Computed values

GGA-PBEsol predicts that TaNbO$_5$ (No. 6) has a volume of 13.8 Å³ per atom.

GW (G0W0 from PBE) gives zinc-blende AlP (F-43m) (-1.2% biaxial strain in the (110) plane) a calculated smallest direct gap of 3.981 eV. When unstrained AlP (cubic, F-43m) is measured, the smallest direct gap is 3.6 eV (4.2 K, at Γ point).

GGA-PBEsol predicts that Ce2CdHgO6 (R32) (+3.6% biaxial strain in the (11-20) plane) has a calculated smallest direct gap of 1.929 eV.

GGA-PBEsol gives Ta$_2$NbWSe$_8$ (No. 10) a density of states within about 0.4 eV of the Fermi level of 0.632 states/eV per atom.

GGA-PBEsol gives TiO$_2$ (titanium dioxide) (No. 227) (ε$_{biax}$ = -0.75% in the (110) plane) (remark: doubtful) a lowest optical phonon at the zone centre (negative if imaginary) of -42.34 cm⁻¹.

GGA-PBEsol gives CaSnPbCl$_6$ (No. 149) (ε$_{biax}$ = +2.4% in the (0001) plane) a calculated smallest direct gap of 2.667 eV.

PET-OMAD-S (machine-learned potential) predicts that ordered SnS$_{0.5}$Se$_{0.5}$ (No. 123) has an elastic constant C44 of 8.90 GPa.

GGA-PBEsol predicts that GeC (germanium carbide) (No. 119) has a volume of 12.2 Å³ per atom.

r2SCAN+rVV10 gives CoRuSn$_4$ (No. 123) (remark: doubtful: it includes the strain energy of another functional's geometry) a formation energy of -0.04 eV per atom.

GGA-PBEsol predicts that β-MoSi2 (P6222) (+3% biaxial strain in the (0001) plane) (remark: without LO-TO splitting) has a highest zone-center phonon of 423 cm⁻¹. In the lab, unstrained MoSi2 (I4/mmm) shows a highest zone-centre phonon of 440 cm⁻¹ (Raman scattering).

HSE06@PBE predicts that nordenskiöldine (CaB$_2$SnO$_6$) has a calculated band gap of 5.45 eV.

SevenNet-l3i5 (machine-learned potential) predicts that BaSr$_2$MgGe$_2$O$_8$ (No. 164) (ε$_{biax}$ = -4.5% in the (0001) plane) has an energy relative to the unstrained cell of 38.21 meV/atom and a mean in-plane stress, positive in tension of -10.20 GPa.

HSE06@PBE predicts that Zn$_3$Se$_2$S (No. 44) has a calculated band gap of 2.35 eV.

GGA-PBE gives ilmenite-type nickel titanate a largest spin moment on one atom of 1.527 μB. Experimentally, it has an ordered moment of 2.25 μB (ilmenite, for Ni).

GGA-PBE gives cubic zinc indium sulfide a calculated band gap of 1.08 eV. In experiments on ZnIn2S4 (Fd-3m), the band gap is 2.4 eV (spinel, 80 K, photoluminescence and resonant Raman).

GGA-PBEsol predicts that TiTaAlC (P-3m1) (P-3m1 order with 0% unlike pairs) has a calculated band gap of 0.00 eV.